Q: What does LDA give for MoW3S8 in Imm2 (ε_biax = -3% in the (010) plane)?
A: The volume is 16.1 Å³/atom.

Q: What does LDA give for Fe3Zn in Pm-3m?
A: The volume is 10.9 Å³/atom.

Q: What does SevenNet-l3i5+D3(BJ) (machine-learned potential) give for MgCdSe2 in I-42d?
A: The volume is 27.3 Å³/atom.

Task: estimate the r2SCAN result for GeSb2Se2Te2 in I-4m2 (under 1 GPa).
Answer: volume 27.9 Å³/atom

Q: What does PBE give for SnGeSe2 in R-3m?
A: The volume is 25.2 Å³/atom.

Task: estimate the r2SCAN+D3(BJ) result for TaNbSe2Te2 in P3m1.
Answer: volume 24.7 Å³/atom

Task: estimate the PET-OMat-S (machine-learned potential) result for SrCu2O3 in Cmmm (at 4.5 GPa).
Answer: volume 13.0 Å³/atom

Q: What does PBEsol give for SnGe7 in P3m1?
A: The volume is 24.2 Å³/atom.

When MnPd2Sb (Fm-3m) is measured, the volume is 16.48 Å³/atom (diffraction).
Task: estimate the PBE result for MnPd2Sb in Pm-3m.
Answer: volume 17.2 Å³/atom

Q: What does PBE give for Ba2SnTaO6 in P4/mmm?
A: The volume is 15.0 Å³/atom.

Q: What does EAM (force field) give for L10 AuAg (ε_biax = +1% in the (100) plane)?
A: The volume is 16.9 Å³/atom.

Task: estimate the PBEsol result for Cu3In5Al in P3m1.
Answer: volume 19.5 Å³/atom

Task: estimate the LDA result for CdMg5O6 in Cm.
Answer: volume 12.2 Å³/atom

Task: estimate the MACE-MPA-0 (machine-learned potential) result for LiAgCSe3 in Cc.
Answer: volume 22.6 Å³/atom

When NbC (Fm-3m) is measured, the volume is 11.16 Å³/atom (diffraction).
Q: What does MACE-MPA-0 (machine-learned potential) give for cubic niobium(IV) carbide?
A: The volume is 11.4 Å³/atom.

When InN (P63mc) is measured, the volume is 15.39 Å³/atom (diffraction).
Q: What does PBE give for rock-salt InN in Fm-3m?
A: The volume is 13.3 Å³/atom.

Q: What does PET-OMat-S (machine-learned potential) give for GeSiO4 in P-421m?
A: The volume is 8.9 Å³/atom.

Q: What does EAM (force field) give for W2MoCo in Fm-3m (+1.6% uniaxial strain along [111])?
A: The volume is 15.1 Å³/atom.

Q: What does PET-MAD-S 1.6 (machine-learned potential) give for YScAlN3 in P3m1 (ε_biax = -1.6% in the (10-10) plane)?
A: The volume is 11.1 Å³/atom.

Q: What does r2SCAN give for Ti2HgC2 in P4mm?
A: The volume is 16.9 Å³/atom.

Task: estimate the PBE result for CdCoO2 in Pmmm.
Answer: volume 11.9 Å³/atom

Q: What does LDA give for In2GaAlSb4 in R3m (-1.5% uniaxial strain along [11-20])?
A: The volume is 30.7 Å³/atom.

Q: What does PET-OMAD-S (machine-learned potential) give for lithium indate in R-3m?
A: The volume is 10.9 Å³/atom.

Q: What does LDA give for Ga4TeSe2S in Cm (-2.4% biaxial strain in the (001) plane)?
A: The volume is 21.4 Å³/atom.